Simulation summary

At the DFT (LDA) level, C22I14 (No. 12) shows a calculated band gap E_g of 0.8 eV.
According to DFT (r2SCAN), InGaAl3Sb5 (No. 160) (R3m order with 14% unlike pairs) has a lattice parameter along the a axis of 4.419 angstrom, a length of lattice vector c of 54.05 angstrom, a density of 4.765 g/cm3 and a mean nearest-neighbour (NN) spacing of 2.682 angstrom.
At the r²SCAN+SOC level, HfCoGa2 (No. 63) (+2% biaxial strain in the (100) plane, other dimensions held) shows a DOS within ~0.2 eV of E_F of 0.417 states/eV per atom.
According to DFT-PBEsol, Pu (No. 70) (+2.4% biaxial strain in the (010) plane) has an atomic volume of 17 Å³ per atom. In the lab, unstrained Pu (P21/m) shows a volume of 20.03 Å³/atom (diffraction).
According to PET-OMat-S (machine-learned potential), CoNi7Si2Ge2 (Pm) has a ΔE_f of -0.4 eV atom⁻¹.
At the hybrid DFT (HSE06) level, Ag2CaSiS4 (Pmn21) (+3% biaxial strain in the (001) plane) shows a calculated band gap E_g of 2.9 eV.
According to DFT (r2SCAN), Hf5CrN6 (No. 12) (remark: not the ground state) has a ΔE_f of -1.7 eV atom⁻¹.
According to WC, AuSb3O6 (No. 10) (at 15 GPa) has an average electron effective mass of 1.68 m₀.
At the SCAN level, InB6As7 (No. 146) shows an atomic volume of 15 Å³ per atom.
According to DFT-PBEsol, monoclinic CoGe has an atomic volume of 13 Å³ per atom.
According to DFT-PBEsol, Ru2PtNiAl4 (No. 99) (on the lattice of Ru2CoNiAl4) has a DOS within ~0.2 eV of E_F of 0.385 states/eV per atom, an arithmetic mean of the Voigt and Reuss shear moduli of 117.1 GPa, an E_VRH of 304.5 GPa, an elastic stiffness constant C11 of 367.2 GPa, an elastic stiffness constant C12 of 210.0 GPa and an elastic stiffness constant C13 of 183.5 GPa.
According to DFT-PBEsol, Pd3Sn (No. 194) has a DOS within ~0.2 eV of E_F of 0.342 states/eV per atom.
According to DFT-PBEsol, Sc6C3N2 (No. 166) has an atomic volume of 15 Å³ per atom.
According to rSCAN, SrMnHgGa2 (No. 123) has a total magnetic moment per atom of 0.3 Bohr magnetons per atom.
At the DFT-PBEsol level, Ca3MgO12 (C2) shows a hole conductivity effective mass (directional harmonic mean) of 2.263 m₀ and a median optical transition energy E_med of 9.700 eV.
According to AM05, Al7P2As3Bi2 (No. 160) has a DOS within ~0.4 eV of E_F of 0.080 states/eV per atom.
According to hybrid DFT (HSE06), Cd4In2AsPN8 (No. 6) (on the lattice of Zn4In2AsPN8) has a calculated band gap E_g of 2.1 eV.
At the DFT (r2SCAN) level, Al8PAs4Sb3 (No. 160) shows a hole conductivity effective mass (directional harmonic mean) of 0.308 m₀.
At the DFT-PBEsol level, Sr2TaNbO7 (No. 38) (remark: doubtful) shows a hole conductivity effective mass (directional harmonic mean) of 2.092 m₀.
At the r²SCAN+D3(BJ) level, C6H6BFO2 (No. 14) (+1% biaxial strain in the (010) plane) (remark: doubtful) shows an average electron effective mass of 3.00 m₀.
At the PBEsol+D3 level, LaAlP2O6 (No. 166) (at 15 GPa) shows a calculated E_g^dir of 3.087 eV.
According to HLE17, Mg5ZnSe3Te3 (No. 156) (-0.75% biaxial strain in the (11-20) plane) has an average electron effective mass of 0.23 m₀.
According to DFT-PBEsol, In2AlS4 (I-4) has an atomic volume of 25 Å³ per atom.
At the hybrid DFT (HSE06) level, LaSeI (Pnma) shows a ΔE_f of -2.0 eV atom⁻¹.